| Crystal | Symmetry | System | Theory | V/N [Å3/atom] | expt. |
|---|---|---|---|---|---|
| Bi2Te5 | C2/m | - | DFT (LDA) | 32.9 | - |
| TaMoRh6 | P-6m2 | - | DFT-r2SCAN | 14.2 | - |
| Ta2Si | P-3m1 | -1% biaxial strain in the (10-10) plane | r²SCAN+rVV10 | 17.4 | - |
| HfTe | P-6m2 | - | PET-OMAD-S (machine-learned potential) | 22.7 | - |
| silicon carbide | P3m1 | -1.5% uniaxial strain along [11-20] | HISS | 10.0 | unstrained SiC (R3m): volume = 10.33 Å³/atom (diffraction) |
| AlB2-type ZrB2 | P6/mmm | -0.8% uniaxial strain along [1-100] | DFT-PBEsol | 10.0 | unstrained ZrB2 (P6/mmm): volume = 10.18 Å³/atom (diffraction) |
| SrCa2SnO | P4/mmm | - | LAK | 24.7 | - |
| RbH2SI | Pmma | - | DFT-PBEsol | 31.2 | - |
| yttrium oxytelluride | I4/mmm | -1.6% biaxial strain in the (110) plane | PET-OMAD-S (machine-learned potential) | 17.8 | - |
| SnCSi6 | Cm | - | GFN1-xTB (tight binding) | 19.7 | - |
| IrAgCu2 | P4/mmm | at 10 GPa | r²SCAN+SOC | 13.0 | - |
| NiCu4 | I4/m | -2.4% biaxial strain in the (001) plane | DFT-HSE06 | 11.4 | - |
| Ca2Zn2OSe2F2 | I4/mmm | - | SevenNet-l3i5 (machine-learned potential) | 16.8 | - |
| Al3As2Sb | P3m1 | - | r²SCAN-L | 24.9 | - |
| Ag3VTe4 | P-43m | - | DFT (LDA) | 29.0 | - |
| Sr2Sn | Fm-3m | at 2 GPa | DFT-r2SCAN | 40.1 | Sr2Sn (Pnma) at ambient pressure: volume = 37.94 Å³/atom (diffraction) |